At the GGA-PBEsol level, Ga5AlAs6 (space group P3m1) (+0.8% uniaxial strain along [1-100]) shows a calculated smallest valence-to-conduction band gap at the same k-point of 0.151 eV.

At the MACE-MPA-0 (machine-learned potential) level, Sn<sub>2</sub>PbSiO<sub>8</sub> (space group No. 119) shows a cell volume per atom of 12.7 Å³/atom.

At the HSE06@PBE level, In<sub>3</sub>Al<sub>3</sub>P<sub>4</sub>As<sub>2</sub> (space group No. 8) shows a calculated smallest valence-to-conduction band gap at the same k-point of 1.877 eV.

According to GGA-PBEsol, KWO<sub>3</sub> (space group No. 221) has a heat of formation of -2.23 eV atom⁻¹.

At the r²SCAN level, w-BN (+1.5% biaxial strain in the (0001) plane) shows an energy difference ΔE with respect to the unstrained lattice of 8.497 meV atom⁻¹ and a mean in-plane normal stress in the tension-positive convention of 15.39 GPa.

According to r²SCAN, TaLiS<sub>2</sub> (space group No. 194) has a heat of formation of -1.22 eV atom⁻¹.

At the MACE-MPA-0 (machine-learned potential) level, MgCdSn<sub>2</sub>O<sub>6</sub> (space group No. 146) (at 10 GPa) shows a cell volume per atom of 11.7 Å³/atom.

According to rev-vdW-DF2, Ge<sub>2</sub>SbGaTe<sub>5</sub> (space group No. 156) (+1.5% biaxial strain in the (0001) plane) has a length of lattice vector a of 4.258 Å, a length of lattice vector c of 16.47 Å, a density ρ of 6.259 g/cc, an avg. NN distance r<sub>NN</sub> of 2.943 Å, a min. Sb–1NN distance of 3.014 Å and a maximum first-shell Sb–neighbour separation r<sub>max</sub> of 3.202 Å.

According to GGA-PBEsol, GaSb (remark: doubtful: the gap is so narrow that the bands may be crossed or inverted) has a calculated smallest valence-to-conduction band gap at the same k-point of 0.054 eV. Measurements on it find a band gap of 0.73 eV (zinc blende, 300 K, direct).

At the GGA-PBEsol level, Sc<sub>2</sub>AlBiO<sub>6</sub> (space group No. 146) shows a heat of formation of -2.82 eV atom⁻¹.

At the GGA-PBE level, Ti4Pt3NiSi8 (space group Pm) shows a length of lattice vector a of 5.796 Å, a unit cell dimension b of 3.626 Å, a length of lattice vector c of 11.72 Å, a density ρ of 7.166 g/cc, an avg. NN distance r<sub>NN</sub> of 2.442 Å and a conventional unit-cell parameter β of 94.12 deg.

At the GGA-PBE level, Pd<sub>5</sub>In<sub>3</sub> (space group No. 55) (-1% biaxial strain in the (010) plane) shows a cell volume per atom of 17.1 Å³/atom. Experimentally, unstrained Pd5In3 (Pbam) has a volume of 16.35 Å³/atom (diffraction).

According to HSE, Y5GaN6 (space group P-6m2) has a calculated smallest valence-to-conduction band gap at the same k-point of 2.000 eV.

At the GGA-PBE level, CdCuO<sub>2</sub> (space group No. 160) (+1% uniaxial strain along [0001], other dimensions held) shows a magnetic moment of 0.13 μ_B/atom.

According to PET-MAD-S 1.6 (machine-learned potential), NbRu<sub>2</sub> (space group No. 227) has a heat of formation of -0.06 eV atom⁻¹.

At the GGA-PBE level, SrAgOF (space group No. 129) (remark: without LO-TO splitting) shows a highest optical phonon frequency at Γ of 358 cm^-1.

According to PBE0, TiSi<sub>2</sub>O<sub>6</sub> (space group No. 21) has a calculated E<sub>gap</sub> of 6.91 eV.

At the GGA-PBE level, Ag<sub>2</sub>TaNbO<sub>6</sub> (space group No. 148) shows an average electron effective mass of 0.47 m0.

At the WC level, Hf<sub>3</sub>TiN<sub>4</sub> (space group No. 221) (+2.4% uniaxial strain along [111], other dimensions held) shows a density of states N(E) averaged over approximately E<sub>F</sub> ± 0.2 eV of 0.370 states/eV per atom.

At the rev-vdW-DF2 level, In2Al4N5Sb (space group P3m1) shows a calculated E<sub>gap</sub> of 0.00 eV.

At the GGA-PBEsol level, In<sub>2</sub>Al<sub>3</sub>As<sub>5</sub> (space group No. 5) shows a hole effective mass (harmonic mean over directions) of 0.154 m0.

According to rev-vdW-DF2, Cr<sub>2</sub>OTeI<sub>2</sub> (space group No. 25) has a density of states N(E) averaged over approximately E<sub>F</sub> ± 0.2 eV of 0.606 states/eV per atom, an electron spin polarization in an energy window around E<sub>F</sub> of 90.77 % and a largest atomic spin magnetic moment of 3.327 Bohr magnetons.

According to HSE06@PBE, CsBSe3 (space group P21/c) (-3% uniaxial strain along [010]) has a calculated E<sub>gap</sub> of 2.58 eV.

According to GGA-PBEsol, Al<sub>3</sub>PAs<sub>2</sub> (space group No. 156) (on the lattice of Ga3PAs2) has a c<sub>13</sub> of 44.98 GPa, a c<sub>33</sub> of 154.2 GPa, a c<sub>44</sub> of 36.39 GPa, a ν<sub>H</sub> of 0.282, a longitudinal sound speed in the polycrystalline material of 6.409 km/s and a polycrystalline transverse sound velocity of 3.530 km/s.